Calculations on Ni2Ga3 (P-3m1) with PET-OMat-S (machine-learned potential) yield an average volume per atom of 14 A^3/atom. Measurements on it find a volume of 13.89 Å³/atom (diffraction).
With DFT-PBEsol, we obtain for Ti₂CN (P4/mmm) (constrained to the Zr₂CN lattice) a density of states within about 0.2 eV of the Fermi energy of 0.429 states/eV per atom, an average Fermi velocity of 4.753 10⁵ m/s, a Hill shear modulus of 89.45 GPa, a Young's modulus (Voigt–Reuss–Hill average) of 196.0 GPa, an elastic stiffness c11 of 235.8 GPa and an elastic stiffness c12 of -44.99 GPa. In experiments on unstrained Ti2CN (alloy, Fm-3m), the Young's modulus is 430 GPa (sound velocity).
With PET-OMat-S (machine-learned potential), we obtain for Al₂NP (Pmc2₁) a Hill shear modulus of 64.15 GPa, a Young's modulus (Voigt–Reuss–Hill average) of 163.4 GPa, a polycrystalline Poisson's ratio ν (Hill average) of 0.274, an empirically estimated Vickers hardness of 9.686 GPa, an aggregate compressional wave velocity VP of 8.671 km/s and a polycrystalline transverse sound velocity of 4.840 km/s.
With DFT-PBEsol, we obtain for LiCu2 (P6/mmm) an elastic stiffness c13 of 25.60 GPa, an elastic stiffness c33 of 218.0 GPa, an elastic stiffness c44 of 4.08 GPa, an isotropically averaged Drude plasma energy of 7.758 eV, a ħω_p,ab of 7.363 eV and a bare c-axis plasma frequency ωp,c of 8.494 eV.
With DFT (LDA), we obtain for B2 AlIr (remark: without LO-TO splitting) a highest optical phonon frequency at Γ of 296 cm^-1.
Calculations on Na (Im-3m) (+2.25% shear strain between [110] and [001]) with DFT-PBEsol (remark: doubtful) yield a mean NN distance of 3.575 angstrom, a minimum distance from Na to its nearest neighbors of 3.575 angstrom and a longest center-to-vertex distance in the Na coordination polyhedron of 3.652 angstrom.
With DFT (LDA), we obtain for LiRhIn2 (Fm-3m) a calculated bandgap of 0.0 eV.
Calculations on beta-silver monoiodide (P6₃mc) (P = 4 GPa) with GFN1-xTB (tight binding) (remark: without LO-TO splitting) yield a highest optical phonon frequency at Γ of 170 cm^-1. Experimentally, AgI (P63mc) has a highest zone-centre phonon of 112 cm⁻¹ (nanostructure, Raman scattering).